{"compound": "Ca3Ge3H2", "space_group": "Cmcm", "method": "r²SCAN+rVV10", "highest plasma frequency of any direction [eV]": 4.06, "difference between the highest and the lowest plasma frequency [eV]": 3.06}
{"compound": "NiLuGe2Si", "space_group": "Cmmm", "method": "r2SCAN meta-GGA", "Fermi velocity [10⁵ m/s]": 7.01}
{"compound": "TaSe2Cl2", "space_group": "C2/m", "method": "r²SCAN+rVV10", "theoretical band gap [eV]": 0.5}
{"compound": "Tl2TeBr6", "space_group": "P4/mnc", "method": "r²SCAN+rVV10", "lowest optical vibration [cm⁻¹]": -15, "highest vibration at Γ, with the longitudinal shift [cm⁻¹]": 217}
{"compound": "NaAu4Cd2", "space_group": "I4/mmm", "method": "DFT (PBEsol)", "phonon-limited resistivity at 300 K [μΩ cm]": 8}
{"compound": "Ga", "space_group": "Cmcm", "method": "r2SCAN meta-GGA", "volume [Å³/atom]": 18, "experiment": "volume 18.68 Å³/atom (257 K, diffraction)"}
{"compound": "Rh2TaB2", "space_group": "Cc", "method": "r2SCAN meta-GGA", "spin polarisation of the current, negative for the minority spin [%]": 0.0, "lowest plasma frequency of any direction [eV]": 1.54, "highest plasma frequency of any direction [eV]": 2.86, "resistivity times mean free path [10⁻¹⁶ Ω m²]": 26.6, "resistivity times mean free path, along the best axis [10⁻¹⁶ Ω m²]": 18.3, "resistivity times mean free path, along the worst axis [10⁻¹⁶ Ω m²]": 49.5}
{"compound": "Cr2Cs2O7", "space_group": "C2/m", "method": "the Bethe-Salpeter equation (on r²SCAN's bands)", "binding energy of the lowest singlet exciton by the Bethe-Salpeter equation [eV]": 2.632, "height of the first bright exciton above the lowest singlet [meV]": 675, "total oscillator strength of the first bright exciton [per nm³]": 0.30, "height of the lowest singlet exciton above the lowest triplet [meV]": 413.3}